Task: estimate the DFT (PBEsol) result for rock-salt tin antimonide (Fm-3m, no. 225).
Answer: elastic constant C44 16.53 GPa, Poisson's ratio (Hill average) 0.294, longitudinal speed of sound in a polycrystal 3.707 km/s, transverse speed of sound in a polycrystal 2.002 km/s and elastic Debye temperature 218.9 K
Experiment gives SnSb (rhombohedral, incommensurately modulated superlattice, R-3m) a Debye temperature of 208 K (calorimetric, specific heat).